{"compound": "rhombohedral Al₃IrO", "space_group": "R3̄c", "method": "r2SCAN meta-GGA", "volume per atom [A^3/atom]": 13}
{"compound": "tetragonal Co₂FePtNi₂", "space_group": "P4mm", "method": "MACE-MPA-0 (machine-learned potential)", "ΔHf [eV atom⁻¹]": 0.0}
{"compound": "tetragonal Ti₄O₅", "space_group": "I4/m", "system": "-1% biaxial strain in the (001) plane", "method": "HSE12s", "volume per atom [A^3/atom]": 10}
{"compound": "Sr2FeAsO6", "space_group": "I4/m", "system": "no spin", "method": "LDA+U", "remark": "doubtful: it includes the strain energy of another functional's geometry", "energy difference E − E(FM start) [meV per Fe atom]": 2726}
{"compound": "orthorhombic C₄H₉NS₃", "space_group": "P2₁2₁2₁", "method": "r2SCAN+D3(BJ)", "ΔHf [eV atom⁻¹]": -0.1}
{"compound": "Y2W", "space_group": "I4/mmm", "system": "at 2 GPa", "method": "AM05", "N(E) within ~0.2 eV of EF [states/eV per atom]": 1.402, "average Fermi velocity [10⁵ m/s]": 3.476}
{"compound": "tetragonal Gd₂Au₂In", "space_group": "P4/mbm", "method": "GGA-PBEsol", "remark": "without LO-TO splitting", "highest Γ-point phonon frequency [cm⁻¹]": 141}
{"compound": "monoclinic CuRuBr₆", "space_group": "C2/m", "method": "HSE06 hybrid DFT", "maximum spin magnetic moment on a single atom [Bohr magnetons]": 1.485}
{"compound": "CuSiO3", "space_group": "Pmma", "system": "-1.6% biaxial strain in the (001) plane", "method": "PET-OMat-S+D3(BJ) (machine-learned potential)", "remark": "not the ground state", "volume per atom [A^3/atom]": 11, "experimental value": "unstrained CuSiO3 (R-3): volume 15.50 Å³/atom (diffraction)"}
{"compound": "rhombohedral InGa₂BP₄", "space_group": "R3m", "method": "r2SCAN meta-GGA", "Debye characteristic temperature from elastic data [K]": 432.2}
{"compound": "monoclinic TlInP₂S₆", "space_group": "P2₁", "method": "r2SCAN meta-GGA", "calculated bandgap energy [eV]": 2.1}
{"compound": "cinnabar-type CdTe", "system": "+3.6% shear strain between [11-20] and [0001]", "method": "WC", "remark": "doubtful: the gap is so narrow that the bands may be crossed or inverted", "calculated bandgap energy [eV]": 0.1, "experimental value": "unstrained CdTe (phase not stated): band gap 1.44 eV (298 K, one of two phases listed, phase not identified)"}